Simulation summary

Within DFT-r2SCAN, FeCo (P21/m) is found to have a computed band gap of 0.00 eV. Experimentally, FeCo (phase not stated) has a band gap of 0 eV (metallic, no gap).

CuLi₃O₂F₂ (Cmmm, No. 65) was studied in DFT-HSE06, where its computed band gap equals 2.98 eV.

Mg₂LaBa (P4/mmm, No. 123) was studied in DFT-r2SCAN, where its resistivity times mean free path along worst axis equals 29.0 ×10⁻¹⁶ Ω m² and its spin polarisation of current equals -14 %.

WNbO₅ (C2/c, No. 15) was studied in r²SCAN+U, where its sizes of spin moments (with spin-orbit coupling, W) equals 0.41 μB.

GaZnTi₄C₂ (P6̄m2, No. 187) was studied in DFT-r2SCAN, where its wavelength (dip in reflectance) equals 660 nm and its reflectance (dip in reflectance) equals 41 %.

Within r²SCAN+rVV10, PuSbOSe₂ (P4/nmm, No. 129) is found to have an electrons per atom (filled shells, Sb 5p) of 2.3, a band centre from the Fermi level (filled shells, Sb 5p) of -4.13 eV, an electrons per atom (filled shells, O 2p) of 4.7, a band centre from the Fermi level (filled shells, O 2p) of -4.79 eV, an electrons per atom (filled shells, Se 4p) of 4.4 and a band centre from the Fermi level (filled shells, Se 4p) of -3.38 eV.

Within DFT-r2SCAN, MnYRbTe₃ (Cmcm, No. 63) is found to have a mean spins with what they induce (Mn) of 4.9 μB.

Within DFT-r2SCAN, Sr4InGa2 (R-3m) is found to have a states at the Fermi level per eV per atom of its element (Sr 4d) of 0.32, a states at the Fermi level per eV per atom of its element (In 5s) of 0.049, a states at the Fermi level per eV per atom of its element (In 5p) of 0.098, a states at the Fermi level per eV per atom of its element (Ga 4s) of 0.010 and a states at the Fermi level per eV per atom of its element (Ga 4p) of 0.81.

Within r²SCAN with spin–orbit coupling, Al₂GeS₄ (Cccm, No. 66) is found to have a valence spin splitting of 0.00 meV, a valence spin splitting coefficient α of 0.00 eV Å, a conduction spin splitting of 0.00 meV and a conduction spin splitting coefficient α of 0.00 eV Å.

Eu3Sb5O12 (I-43m) was studied in DFT-r2SCAN, where its volume equals 16.2 Å³/atom. Experimentally, it has a volume of 16.80 Å³/atom (diffraction).

Within r²SCAN+U, V₂Rb₃Cl₂F₅ (I4/mmm, No. 139) is found to have a nearest neighbours (V–F) of 2.07 Å, a nearest neighbours (V–Cl) of 2.52 Å and a nearest neighbours (Rb–F) of 2.95 Å.

Within DFT-r2SCAN, Mn₄V₅P₄ (I4/m, No. 87) is found to have a largest spin moment within a sphere of 2.27 μB and a best other order less best altermagnet of -86 meV per magnetic atom.

Within DFT-HSE06, CaNdInBr6 (P-31c) (remark: 4f levels left out) is found to have a computed band gap of 3.61 eV.

TiIr (P4/mmm) was studied in DFT-r2SCAN, where its absorption of a small sphere in water (400 to 700 nm) equals 8.2 μm²/μm³ and its absorption of a small sphere in water (700 to 1350 nm) equals 5.2 μm²/μm³.

Within DFT-r2SCAN, β-cadmium monouranate is found to have a bulk modulus of 133 GPa.

Sc8GeTe4Se3 (R-3m) was studied in DFT-r2SCAN, where its field gradient Vzz (Ge) equals 0.65 ×10²¹ V/m², its field gradient's asymmetry (Ge) equals 0.00, its quadrupole coupling size (Ge) equals 3.10 MHz, its highest NQR line (Ge) equals 0.516 MHz, its field gradient Vzz (Se) equals -1.59 ×10²¹ V/m² and its field gradient's asymmetry (Se) equals 0.77.